Calculated properties

- SrPb(CN2)2 in R-3m: r2SCAN volume 17.3 Å³/atom
- TlPb7S8 in Fm-3m: PBEsol volume 25.5 Å³/atom
- RbAc2CuSe4 in Cmcm: r2SCAN volume 31.9 Å³/atom
- Tl2MgF4 in I4/mmm: r²SCAN+rVV10 volume 15.9 Å³/atom
- MgBr2 in Fd-3m: r²SCAN+rVV10 volume 26.5 Å³/atom
- CaRh2Si2 in I4/mmm: r2SCAN volume 16.6 Å³/atom
- K2LiS in P4/nmm: PBEsol volume 31.8 Å³/atom
- Y2SeS2 in Immm: r2SCAN volume 27.7 Å³/atom
- Ba6HgSn3Ta2O18 in I4/m: r2SCAN volume 14.6 Å³/atom
- Na2C2 in I4_1/acd: r2SCAN volume 17.7 Å³/atom; vs measured: volume 17.13 Å³/atom (diffraction)
- Sn4Bi3 in R-3m, no spin: r²SCAN+rVV10 volume 30.7 Å³/atom
- MgIBr in P3m1: r²SCAN+rVV10 volume 30.4 Å³/atom
- BaBiBr in P4/nmm: r2SCAN volume 35.8 Å³/atom
- PbCdOCl2 in P2_1/c: r2SCAN volume 22.9 Å³/atom
- KCrS in P4/nmm: r2SCAN volume 22.1 Å³/atom
- CsThAu4 in R-3m: r2SCAN volume 31.9 Å³/atom